Computed values

Sr2AuTaO6 (space group I4/m, no. 87) was studied in r2SCAN, where its average volume per atom equals 13.7 A^3/atom. BaSn2O3 (space group R-3m) was studied in r2SCAN, where its m_h* along the heaviest direction equals 0.57 mₑ, its energy separation between the highest and second-highest valence bands at the VBM k-point equals 2.00 eV, its minimum CB to CB+1 separation ΔE_min around the CBM equals 0.00 eV, its closest approach in energy of the top valence band to the next lower band around the VBM equals 1.91 eV, its splitting between the spin-up and spin-down conduction band minima equals 0.00 eV and its splitting between the spin-up and spin-down valence band maxima equals 0.00 eV. Within rev-vdW-DF2, Na3HO (space group P63mc) is found to have an average volume per atom of 15.9 A^3/atom. Tl2CdSnSe4 (space group I-42m, no. 121) was studied in r2SCAN, of the electrons alone, where its refractive index (RI) equals 2.848 and its double refraction equals 0.122. Within PBEsol, SrY3Pd4 (space group Im-3m, no. 229) (wavelength: 633, thickness: 10) is found to have a lowest of the three principal plasma energies of 5.67 eV, an intermediate principal plasma energy normalized to the largest of 1, a reflectance at 633 nm of 57 %, a localized surface plasmon resonance quality factor −ε_1/ε_2 at 633 nm of 0.58, a L* value of 74 and a colour coordinate a* of 5. GaAsCl8 (space group F-43m, no. 216) was studied in the Bethe-Salpeter equation (on r2SCAN's bands), where its S_1 exciton binding energy (BSE) equals 0.863 eV and its exciton singlet–triplet splitting equals 30.8 meV. Within r2SCAN, PbReO4Cl (space group P3m1) is found to have an average volume per atom of 18.0 A^3/atom. As measured, PbReO4Cl (Pmn21) has a volume of 17.10 Å³/atom (173 K, diffraction). Zr2InN (space group P63/mmc, no. 194) was studied in r2SCAN, where its unscreened plasma frequency ω_p from the r²SCAN functional equals 3.74 eV, its 300 K resistivity of 8-nm-wide square nanowires calculated with the r²SCAN functional equals 48.5 uOhm cm, its phonon-limited resistivity at 77 K from the Ziman formula (r2SCAN) equals 4.01 uOhm cm, its r2SCAN phonon-limited TCR at room temperature equals 0.39 % per K, its Drude relaxation time at room temperature equals 11.1 fs and its ρ_max/ρ_min over crystal directions in r2SCAN equals 1.1. CsPtTlP2 (space group Cmcm) was studied in r2SCAN+rVV10, where its E_form equals -0.43 eV atom⁻¹. Within HSE06, CuGa2Si2As5 (space group P1, no. 1) is found to have a theoretical energy band gap of 1.47 eV. Within r2SCAN, PtGaAl (space group F-43m, no. 216) is found to have a solar absorptance α_s (flat surface) of 19 %, a localized surface plasmon resonance quality factor −ε_1/ε_2 at 633 nm of 3.46, a reflectance at 633 nm of 88 %, a visible light transmission (VLT) at 10 nm film thickness of 54 %, a reflectance contrast between polarisations at 633 nm of 0 points and an intermediate principal plasma energy normalized to the largest of 1. KBBr4 (space group I41/a, no. 88) was studied in r2SCAN+rVV10, where its magnetization M equals 0.00 μB/atom. Within r2SCAN+U, GaCrO3 (space group R3c, no. 161) is found to have an average volume per atom of 9.7 A^3/atom. Mg2PtCd (space group Fm-3m, no. 225) was studied in PBEsol, where its magnetization M equals 0.00 μB/atom. lanthanum phosphate (space group P21/c, no. 14) was studied in r2SCAN, of the electrons alone, at long wavelengths, where its refractive index (RI) equals 1.829 and its double refraction equals 0.059. Experimentally, it has a refractive index of 1.84 (monazite, at 589 nm, greatest principal value). ScNiCu3Ag (space group R3m, no. 160) was studied in PET-OMat, quasi-harmonic to first order (on a structure that the potential relaxed and DFT didn't), where its α_L (directional avg., 300 K, ML potential) equals 15.7 ppm/°C, its average coefficient of linear thermal expansion between 300 and 1000 K from a machine-learned interatomic potential equals 16.3 ppm/°C, its mean Grüneisen constant at room temperature using a machine-learned force field equals 1.96, its linear thermal expansion coefficient along the a axis at room temperature from a machine-learning potential equals 15.3 ppm/°C, its linear thermal expansion coefficient along the b axis at room temperature from a machine-learned potential equals 15.3 ppm/°C and its axial thermal expansivity (1/c)(dc/dT) at room temperature from an ML potential equals 16.4 ppm/°C. cesium magnesium bromide (space group Pm-3m, no. 221) was studied in r2SCAN, where its E_form equals -1.86 eV atom⁻¹. Ag2GaSe2I (space group Cc) was studied in r2SCAN+rVV10, where its CBM effective mass equals 0.20 mₑ. Within r2SCAN, PrAcO2Te (space group Pmmn, no. 59) is found to have a D_calc of 7.52 g cm⁻³ and an energy above the convex hull of competing phases of 7 meV/atom. SrPd3B2 (space group P6/mmm, no. 191) was studied in PBEsol, where its average volume per atom equals 14.0 A^3/atom. Y2ZrMoO8 (space group P4/nbm, no. 125) was studied in HSE06, where its E_form equals -3.14 eV atom⁻¹. Within r2SCAN+rVV10, Hg2SnBr6 (space group P-1, no. 2) (remark: without LO-TO splitting) is found to have a highest-frequency Γ mode without LO–TO splitting of 223 1/cm. Within HSE06, potassium hexafluorobismuthate (space group R-3, no. 148) is found to have a theoretical energy band gap of 5.56 eV. KGaAs (space group P4/nmm, no. 129) was studied in r2SCAN, where its magnetization M equals 0.00 μB/atom.